Task: estimate the r2SCAN result for w-AlN.
Answer: mean atomic volume 10.4 A^3/atom
In experiments on AlN (P63mc), the volume is 10.43 Å³/atom (diffraction).

Q: What does r2SCAN+D4 give for trigonal La₂GeBr₂ in P-3m1?
A: The mean atomic volume is 33.9 A^3/atom.

Task: estimate the r2SCAN+U result for Cr2NbO6 in Fdd2.
Answer: mean atomic volume 10.4 A^3/atom

Task: estimate the r2SCAN result for FeCoSi in Pnma.
Answer: mean atomic volume 11.0 A^3/atom

Q: What does r2SCAN give for monoclinic Pt₄Ta₃C in Pm?
A: The mean atomic volume is 14.9 A^3/atom.

Q: What does r2SCAN give for cubic Co₁₆Mn₈Si₇As in Fm-3m?
A: The mean atomic volume is 11.0 A^3/atom.

Q: What does r2SCAN+U give for ZnNiRuO4 in Imm2?
A: The mean atomic volume is 10.7 A^3/atom.

Task: estimate the r2SCAN+U result for tetragonal SnCu₂O₄ in I4₁/amd.
Answer: mean atomic volume 11.8 A^3/atom